Simulation summary

formula & symmetry & case & theory & calculated band gap [eV] & expt. \\
\hline
Pb4Ta3Zr3 & Amm2, #38 & - & GGA-PBE & 0.00 & - \\
AlGaInN3 & P3m1, #156 & (0001) biaxial strain, ε = -1.5% & DFT-LDA & 0.73 & - \\
NiPtV & Imm2, #44 & ε_[100] = +2%, uniaxial & DFT-LDA & 0.00 & - \\
Sn2Ge3Si3 & P3m1 & at 2 GPa & r²SCAN & 0.00 & - \\
PdPtFeMn & Cmmm, #65 & lattice parameters set to MnFePtNi values & DFT-LDA & 0.00 & - \\
ScB2N3 & Cm, #8 & (001) biaxial strain, ε = +1% & DFT-LDA & 0.45 & - \\
In4GaAlN6 & Cm & - & HSE06@PBE & 1.36 & - \\
CoPdGe2 & Pmm2, #25 & - & GGA-PBE & 0.00 & - \\
Cu2AgI3 & I-4m2, #119 & - & HSE & 2.53 & - \\
W2SSe3 & P-6m2, #187 & P-6m2 ordered phase, 20% dissimilar pairs & HSE06@PBE & 0.96 & - \\
GaAlAs2 & P-3m1 & - & r²SCAN & 0.00 & - \\
BeAu & Pm-3m, #221 & - & PBEsol+SOC & 0.00 & BeAu (P213): band gap 0 eV (a metal, no gap) \\